Computed values

Task: estimate the r2SCAN meta-GGA result for Cr1 Nb6 [C2/m] (under biaxial strain of +3% in the (010) plane).
Answer: cell length a 10.54 Å, b-axis length 3.126 Å, lattice constant c 7.527 Å, mass density 8.264 g/cm^3, average nearest-neighbor distance 2.747 Å and shortest Nb–neighbor distance in the first coordination shell 2.703 Å

Q: What does HSE06 hybrid DFT give for wurtz-kesterite Cu$_{2}$ZnSiS$_{4}$ (under biaxial strain of -1.5% in the (001) plane)?
A: The volume per atom is 18.0 Å^3/atom.
In experiments on unstrained Cu2ZnSiS4 (Pmn21), the volume is 18.26 Å³/atom (296 K, diffraction).

Q: What does HSE06+D3 give for C$_{4}$H$_{9}$NO$_{2}$Te [P$\bar{1}$]?
A: The computed band gap is 3.62 eV.

Task: estimate the GFN1-xTB (tight binding) result for As1 B1 [P4$_{2}$/mnm].
Answer: average electron effective mass 0.47 m₀

Task: estimate the PET-OMat-S (machine-learned potential) result for RhCu2Al3 [P-3m1].
Answer: lowest q = 0 optical phonon frequency ν$_{opt}$ (minus sign if imaginary) 104.0 cm^-1

Q: What does r²SCAN+rVV10 give for Hf2FePtSb2 [I-42d] (+1.2% biaxial strain in the (001) plane)?
A: The volume per atom is 20.0 Å^3/atom.

Task: estimate the r2SCAN meta-GGA result for monoclinic W$_{18}$O$_{49}$ (under biaxial strain of -0.75% in the (001) plane).
Answer: volume per atom 13.0 Å^3/atom
Experimentally, unstrained W18O49 (P2/m) has a volume of 13.13 Å³/atom (diffraction).

Q: What does HSE06+D3 give for Pt4 S3 Se7 Sn1 [P3m1] (under biaxial strain of -1.5% in the (0001) plane)?
A: The computed direct band gap is 1.325 eV, the E$_{strained}$ − E$_{unstrained}$ is 5.626 meV/atom and the mean in-plane stress (negative in compression) is -2.838 GPa.

Task: estimate the HISS result for C13H10N4O5 [C2] (at 1.5 GPa).
Answer: computed band gap 3.10 eV

Q: What does BEEF-vdW give for Co7 Pd2 Y3 [R$\bar{3}$m]?
A: The magnetic moment is 0.66 μB per atom.

Task: estimate the PET-OMat-S (machine-learned potential) result for Co1 Fe3 Pt2 [P2/m] (under biaxial strain of -3.6% in the (010) plane).
Answer: volume per atom 12.2 Å^3/atom

Q: What does rVV10 give for SbSe2 [R-3m] (remark: doubtful: it relaxed to a cell whose proportions differ from the given one's by over 8%)?
A: The electronic DOS in a window of about ±0.2 eV centered on the Fermi energy is 0.715 states/eV per atom.

Q: What does SevenNet-l3i5 (machine-learned potential) give for Ag1 Au1 O2 [R$\bar{3}$m]?
A: The ΔH$_{f}$ is 0.01 eV per atom.

Q: What does r2SCAN meta-GGA give for CaGe4O9 [C2] (+1% biaxial strain in the (010) plane)?
A: The average electron effective mass is 0.35 m₀.

Task: estimate the DFT-LDA result for Al3 Ga5 Se7 Te1 [P3m1].
Answer: average electron effective mass 0.14 m₀

Task: estimate the DFT (PBEsol) result for Cu1 Ga1 Sr1 [P6$_{3}$/mmc].
Answer: bulk modulus K 49 GPa

Q: What does PET-OMat-S+D3(BJ) (machine-learned potential) give for C16H11BrO [P21/c] (at 2 GPa)?
A: The volume per atom is 9.1 Å^3/atom.
In experiments on C16H11BrO (P21/c) at ambient pressure, the volume is 10.64 Å³/atom (153 K, diffraction).

Q: What does DFT (PBEsol) give for Hg1 Se1 [P6$_{3}$/mmc]?
A: The power reflection coefficient at 589 nm is 32.12 %, the optical constant n at 589 nm is 3.172, the optical constant n at 193 nm is 1.509 and the optical extinction coefficient at a wavelength of 193 nm is 1.612.
Experiment gives Hg1 Se1 (F-43m) a refractive index of 3.46 (at 589 nm).

Task: estimate the DFT (PBEsol) result for Cu7Sn3 [C2/m] (on the lattice of Ni7Sn3).
Answer: average nearest-neighbor distance 2.557 Å and average distance from the Cu site to its 12 nearest neighbors 2.639 Å

Q: What does DFT (PBEsol) give for MnCo2Pt8 [C2/m]?
A: The ΔH$_{f}$ is -0.12 eV per atom.

Q: What does PET-OMAD-S (machine-learned potential) give for Al2 Ir1 Rh3 W2 [Cmmm]?
A: The bulk modulus K is 246 GPa.

Q: What does DFT (PBEsol) give for In1 Sn2 Zn2 [I4/mmm]?
A: The ΔH$_{f}$ is 0.08 eV per atom.

Q: What does HSE06 hybrid DFT give for Ir1 Pd3 [Pm$\bar{3}$m]?
A: The volume per atom is 14.6 Å^3/atom.

Q: What does DFT (PBEsol) give for Sc8TiP6 [R-3] (at 1.5 GPa)?
A: The elastic stiffness constant C$_{33}$ is 81.16 GPa, the elastic stiffness constant C$_{44}$ is 69.08 GPa, the Poisson's ratio (Voigt–Reuss–Hill average) is 0.261, the isotropic aggregate V$_{P}$ is 6.334 km/s, the shear sound speed (polycrystalline) is 3.600 km/s and the θ$_{D}$^el is 446.7 K.

Task: estimate the r2SCAN meta-GGA result for HfZr3Ni2Ge2Si2 [Cm] (-4.5% biaxial strain in the (010) plane).
Answer: volume per atom 15.4 Å^3/atom

Q: What does r²SCANh give for Ca1 N2 Sn1 [P4/nmm] (lattice fixed to that of CaZrN$_{2}$)?
A: The computed band gap is 1.64 eV.
In the lab, unstrained Ca1 N2 Sn1 (R-3m) shows a band gap of 2.3 eV (UV-vis diffuse reflectance).

Q: What does HSE12s give for Mo1 Pt2 [Immm] (at p = 8 GPa)?
A: The computed band gap is 0.00 eV.

Q: What does r2SCAN meta-GGA give for Pd6NiAl2 [Fmmm]?
A: The ΔH$_{f}$ is -0.57 eV per atom.

Q: What does SevenNet-l3i5 (machine-learned potential) give for Ca1 Cd1 O2 [P4/nmm]?
A: The volume per atom is 13.9 Å^3/atom.

Q: What does RPA@r²SCAN give for Mo4 Sc1 W1 [C2/m]?
A: The ΔH$_{f}$ is 0.05 eV per atom.

Q: What does DFT (PBEsol) give for Cu1 Mg1 Se2 [P$\bar{6}$m2] (remark: without LO-TO splitting)?
A: The highest optical phonon frequency at Γ is 321 cm^-1.

Task: estimate the PET-OMat-S (machine-learned potential) result for Ti2Ta2AgCu5 [P4mm].
Answer: ΔH$_{f}$ 0.03 eV per atom